[PET-OMat-S (machine-learned potential)] strontium manganese vanadium oxide (Sr2MnVO6) [P4/mmm] (remark: without LO-TO splitting): highest zone-center phonon frequency = 618 cm⁻¹
[PBE] rock-salt InN [Fm-3m]: shear modulus (Hill average) = 95.32 GPa, Young's modulus (Hill average) = 238.6 GPa, elastic constant C11 = 251.6 GPa, elastic constant C12 = 114.1 GPa, elastic constant C44 = 118.7 GPa
[PBE+D3(BJ)] hafnium tin sulfide (HfSnS4) [P2/m], +3% biaxial (100) strain at constant perpendicular cell length: energy relative to the unstrained cell = 17.41 meV/atom, mean in-plane stress, positive in tension = 4.044 GPa
[PBE+D3] AgBiSCl2 [Cmcm] (remark: doubtful: it includes the strain energy of another functional's geometry): formation energy = -0.71 eV per atom
[SCAN] vanadium niobium tantalum oxide (VNb2TaO8) [Cmm2], -1.5% (001) biaxial strain: density of states within about 0.4 eV of the Fermi level = 0.299 states/eV per atom, spin polarisation near the Fermi level = 74.91 %, largest spin moment on one atom = 2.308 μB
[r2SCAN] strontium hexaboride [Pm-3m] (remark: doubtful: differences from other cells or methods may come from unequal k-meshes, smearings or other settings; without LO-TO splitting): highest zone-center phonon frequency = 1214 cm⁻¹
[r2SCAN+rVV10] lead metastannate [P4mm]: calculated smallest direct gap = 3.088 eV [measured: PbSnO3 (Fd-3m): band gap = 2.8 eV (powder, UV-vis diffuse reflectance)]
[PET-OMat-S (machine-learned potential)] NaLiSb2F12 [R-3m], +0.8% (10-10) biaxial strain: energy relative to the unstrained cell = 0.253 meV/atom, mean in-plane stress, positive in tension = 0.293 GPa
[MS2] tantalum niobium carbide (TaNbC) [P3m1], P3m1-ordered, unlike-pair fraction 33% (remark: doubtful: it includes the strain energy of another functional's geometry): formation energy = -0.57 eV per atom
[PBE] tetrarooseveltite (bismuth(III) arsenate), -1% (001) biaxial strain: lattice constant a = 5.107 Å, lattice constant c = 12.00 Å, density = 7.382 g/cm³, mean distance to the nearest neighbour = 1.846 Å, shortest distance from Bi to its first shell of neighbours = 2.417 Å, longest distance from Bi to its first shell of neighbours = 2.547 Å [measured: unstrained BiAsO4 (tetrarooseveltite, scheelite type, I41/a): a = 5.085, c = 11.69 Å, density = 7.64 g/cm³ (from X-ray cell)]
[PBE] hafnium zirconium tin sulfide (HfZrSnS6) [P3m1]: density of states within about 0.2 eV of the Fermi level = 0.389 states/eV per atom
[vdW-DF-cx] quartz-type aluminium arsenate: calculated band gap = 4.13 eV
[EAM (force field)] intermetallic TiW2 [I4/mmm]: elastic constant C44 = 133.6 GPa, Poisson's ratio (Hill average) = 0.281, longitudinal speed of sound in a polycrystal = 5.146 km/s, transverse speed of sound in a polycrystal = 2.842 km/s, elastic Debye temperature = 371.4 K
[HSEsol] ordered Cd0.5Zn0.5S [P3m1], -4.5% biaxial (0001) strain at constant perpendicular cell length: calculated smallest direct gap = 2.239 eV
[PET-OMat-S (machine-learned potential)] CsCl-type MgAu, +1.5% (111) biaxial strain: lowest optical phonon at the zone centre (negative if imaginary) = 170.5 cm⁻¹
[r2SCAN] Sr2TiRuO6 [I4/m], +3% uniaxial strain along [001], other dimensions held: density of states within about 0.2 eV of the Fermi level = 0.223 states/eV per atom, spin polarisation near the Fermi level = -100 %, largest spin moment on one atom = 1.470 μB, energy relative to the unstrained cell = 9.869 meV/atom, uniaxial stress, positive in tension = 8.797 GPa
[PBE+D3(BJ)] ordered Mg0.125Zn0.875O [Cm], under uniaxial strain of +2% in the [100] direction: calculated smallest direct gap = 1.166 eV
[MACE-MPA-0 (machine-learned potential)] Hf2TaNbC4 [C2/m], +3% biaxial strain in the (001) plane: volume = 12.3 Å³ per atom
[PBE] InBN2 [P3m1]: density = 5.946 g/cm³, mean distance to the nearest neighbour = 1.753 Å, lattice constant a = 3.077 Å, lattice constant c = 10.47 Å, mean distance from the In site to its 4 nearest neighbours = 2.089 Å
[PBE] hafnium titanium oxide (Hf2TiO6) [P-3m1]: mean electron effective mass = 1.84 electron masses
[PBE+U] FeZnGeO4 [Pnma]: largest spin moment on one atom = 3.750 μB
[GW (G0W0 from PBEsol)] FeSi-type RuSi [P213], -2.25% biaxial strain in the (001) plane (remark: doubtful: the step to a band edge, which was taken from another method's bands, may not hold here): calculated band gap = 0.19 eV [measured: unstrained RuSi (P213): band gap = 0.26 eV (electrical transport)]
[MACE-MPA-0 (machine-learned potential)] yttrium gallium aluminum nitride (Y2Ga2AlN5) [R-3m]: lowest optical phonon at the zone centre (negative if imaginary) = -154.1 cm⁻¹
[BLYP] In2SeS, sheet, -1.2% biaxial strain in its plane: energy relative to the unstrained cell = 2.246 meV/atom, mean in-plane stress, positive in tension = -0.759 N/m
[PBE] NaH6SeO6F [R3], lattice parameters set to NaH6TeO6F values: mean distance to the nearest neighbour = 1.187 Å, mean distance from the Se site to its 6 nearest neighbours = 1.830 Å
[MACE-MPA-0 (machine-learned potential)] tantalum chromium nitride (TaCrN2) [P-6]: formation energy = -0.55 eV per atom
[PBE] Al3PN4 [P3m1]: calculated band gap = 0.00 eV
[PBE] Sc3InAlN5 [Cm], +3.6% biaxial strain in the (100) plane: mean electron effective mass = 0.55 electron masses
[PET-OMAD-S (machine-learned potential)] Zn5S3SeTe [Imm2], -0.5% (001) biaxial strain: energy relative to the unstrained cell = 0.271 meV/atom, mean in-plane stress, positive in tension = -0.418 GPa
[PBEsol] Zr2CN [R-3m]: density of states within about 0.2 eV of the Fermi level = 0.249 states/eV per atom, mean Fermi velocity = 8.228 10⁵ m/s
[MACE-MPA-0 (machine-learned potential)] Ag3NbO4 [C2/c]: volume = 16.7 Å³ per atom
[r2SCAN+rVV10] intermetallic RuCo2Ni [Pmm2]: density of states within about 0.2 eV of the Fermi level = 0.988 states/eV per atom, mean Fermi velocity = 2.772 10⁵ m/s, spin polarisation near the Fermi level = -26.95 %, largest spin moment on one atom = 1.989 μB